Simulation summary

Calculations on MoRu6Co intermetallic (#35) with PBEsol yield a DOS within ~0.2 eV of EF of 0.951 states/eV per atom. With PET-OMAD-S (machine-learned potential), we obtain for B1 cadmium oxide (remark: without LO-TO splitting) a top zone-centre optical mode of 264 cm^-1. When it is measured, the highest zone-centre phonon is 262 cm⁻¹ (rocksalt, infrared measurements). With PBE0@PBE, we obtain for Y3AlO6 (yttrium aluminum oxide) (#146) (at a pressure of 9 GPa) a theoretical band gap of 7.19 eV. With r²SCAN, we obtain for MgZn3Hg2Te6 (magnesium zinc mercury telluride) (#5) ((001) biaxial strain, ε = -0.8%) an average volume per atom of 31.4 Å³ per atom. With PET-OMat-S (machine-learned potential), we obtain for Y2Pt4MgGa intermetallic (#164) a compression modulus of 115 GPa. With PBEsol, we obtain for ThCr2Si2-type NpCo2Si2 (remark: not the ground state) a DOS within ~0.2 eV of EF of 1.715 states/eV per atom, an electron spin polarization in an energy window around EF of 67.96 %, a shear modulus (VRH average) of 93.74 GPa, a Young's modulus (Voigt–Reuss–Hill average) of 236.9 GPa, a second-order elastic constant C11 of 246.2 GPa and a second-order elastic constant C12 of 130.9 GPa. Calculations on magnesium acetylide (#136) with MGGAC yield an E_onset (α = 10 μm⁻¹) of 5.309 eV, a reflectance at 589 nm of 12.04 %, an optical constant n at 589 nm of 2.063, an extinction coefficient κ (λ = 589 nm) of 0.000, an optical constant n at 193 nm of 2.683 and an extinction coefficient κ (λ = 193 nm) of 0.901. Calculations on LaNb2Si2C (#123) with vdW-DF2 yield an average volume per atom of 18.8 Å³ per atom. With LDA, we obtain for Y2HgAl (P4/mmm) (on the lattice of Y2ZnAl) a DOS within ~0.2 eV of EF of 0.618 states/eV per atom and an average band velocity magnitude at EF of 3.095 10⁵ m/s. Calculations on Mo3RuCN (#44) (-1% [100] uniaxial strain) with MACE-MPA-0 (machine-learned potential) yield a strain energy of 1.120 meV per atom and a stress along the uniaxial loading direction (positive for tension) of -2.921 GPa. With WC, we obtain for strontium copper oxychloride (#139) a DOS within ~0.2 eV of EF of 0.125 states/eV per atom. Calculations on Sr3MoS6 (strontium molybdenum sulfide) (#12) with PBEsol yield an average volume per atom of 24.6 Å³ per atom.